Computed values

Crystal	Symmetry	Case	Method	Remark	Result	experiment
BeHF	I212121	-2% biaxial strain in the (100) plane	PET-MAD-S 1.6 (machine-learned potential)	-	E(ε) − E(0) 1.801 meV/atom; average in-plane stress (tensile positive) -1.411 GPa	-
C₂SbSiTa₄	P6̄m2	-	WC	-	density of states within about 0.2 eV of the Fermi energy 0.444 states/eV per atom	-
BaBi2Al2O7	R32	+1.5% biaxial strain in the (0001) plane, other dimensions held	MACE-MPA-0 (machine-learned potential)	-	E(ε) − E(0) 3.607 meV/atom; average in-plane stress (tensile positive) 2.019 GPa	-
AlInTiY	P4mm	at the lattice parameters of YScInAl	HSE06	-	magnetic moment per atom 0.30 Bohr magnetons per atom	-
K₂PtS₂	Immm	+1% biaxial strain parallel to (010)	r²SCAN	-	static k value 8.7	-
TaTiW6	P4/mmm	-	PBEsol	doubtful	density of states within about 0.2 eV of the Fermi energy 0.545 states/eV per atom	-
CGaW₂	P6₃/mmc	pressure: 4.5 GPa	PBEsol	-	density of states within about 0.2 eV of the Fermi energy 0.518 states/eV per atom	-
BAl3P3As	Pmm2	-	PET-OMAD-S (machine-learned potential)	-	atomic volume 18.5 Å3/atom	-
AuTaTi₂	Ama2	-	BEEF-vdW	-	E_form -0.21 eV atom⁻¹	-
Al₃N₂P	I4̄m2	-	r²SCAN	-	crystal density 2.939 g/cm³; mean nearest-neighbour (NN) spacing 2.001 angstrom; length of lattice vector a 3.375 angstrom; cell length c 13.88 angstrom; mean Al-site bond distance (CN = 4) 2.056 angstrom	-
CaSn2Sb	P4/mmm	-3% biaxial strain in the (001) plane	PET-OMat-S (machine-learned potential)	-	E(ε) − E(0) 6.208 meV/atom; average in-plane stress (tensile positive) -1.167 GPa	-
AsIr₂SbSe₂	P2₁	[001] axis strained uniaxially by -0.75%	PBEsol	-	static k value 23.2	-
O₆SrTa₂	C2/m	-	r²SCAN	-	atomic volume 14.8 Å3/atom	O6SrTa2 (Pnma): volume = 13.12 Å³/atom (diffraction)
Au₅Cu	P6̄2m	-	TM	-	calculated bandgap 0.00 eV	-
SbZn	P1̄	-	r²SCAN	-	atomic volume 26.2 Å3/atom	SbZn (Pbca): volume = 24.41 Å³/atom (diffraction)
PtS	P4₂/mmc	[100] axis strained uniaxially by -1%	GFN1-xTB (tight binding)	-	atomic volume 18.6 Å3/atom	unstrained PtS (P42/mmc): volume = 18.36 Å³/atom (diffraction)